Computed values

Compound; Symmetry; System; Method; Remark; Result; measured
MnCo2Ga3; P4/mmm; P = 8 GPa; GGA-PBEsol; -; net magnetization 0.38 μB per atom; -
mercury(II) bromide; Cmc21; P = 1.5 GPa; DFT-LDA; doubtful; atomic volume 26.3 Å3/atom; HgBr2 (Cmc21) at ambient pressure: volume = 32.73 Å³/atom (diffraction)
NbMo2Pt2Si6; Cm; -; r²SCAN+SOC; doubtful: it includes the strain energy of another functional's geometry; ΔHf -0.32 eV/atom; -
Ti4GaSiC2; P-6m2; -; r2SCAN meta-GGA; -; "volumetric mass density 4.915 g/cm³; mean distance to the closest neighbouring atom 2.268 Å; cell parameter a 3.059 Å; unit cell dimension c 13.06 Å; mean Ga-site bond distance (CN = 12) 2.936 Å"; -
ruthenium metal; -; (0001) biaxial strain, ε = +0.8%; r2SCAN meta-GGA; -; lattice strain Δd/d0 of the (0001) planes -0.471 %; -
CClN; Pmmn; -; r²SCAN+D3(BJ); -; ΔHf 0.28 eV/atom; -
Nb5B6; Cmmm; (001) biaxial strain, ε = +1%; GGA-PBEsol; -; atomic volume 10.8 Å3/atom; -
VSn3Se8; P-3m1; under biaxial strain of -2.25% in the (0001) plane, other dimensions fixed; DFT-LDA; -; "density of states within about 0.4 eV of the Fermi energy 0.335 states/eV per atom; spin polarisation in the vicinity of the Fermi level 55.79 %; maximum atom-resolved spin moment 1.377 Bohr magnetons"; -
arsenic(III) oxide; P63mc; -; GGA-PBEsol; -; electron effective mass 0.65 mₑ; -
HfRhSn; Pnma; -; HISS; -; density of states within about 0.4 eV of the Fermi energy 0.435 states/eV per atom; -
pyrochlore Y2Mo2O7; -; P = 10 GPa; TM; -; "density of states within about 0.4 eV of the Fermi energy 0.250 states/eV per atom; spin polarisation in the vicinity of the Fermi level 94.07 %; maximum atom-resolved spin moment 1.697 Bohr magnetons"; -
CrMn2Ni; Fm-3m; -; revTPSS; doubtful; atomic volume 11.5 Å3/atom; -